Benchmark for La6Mg23C (Fm-3m)

Volume: calculated: r2SCAN 25.63 Å³/atom | expt.: 26.03 Å³/atom (298 K, diffraction)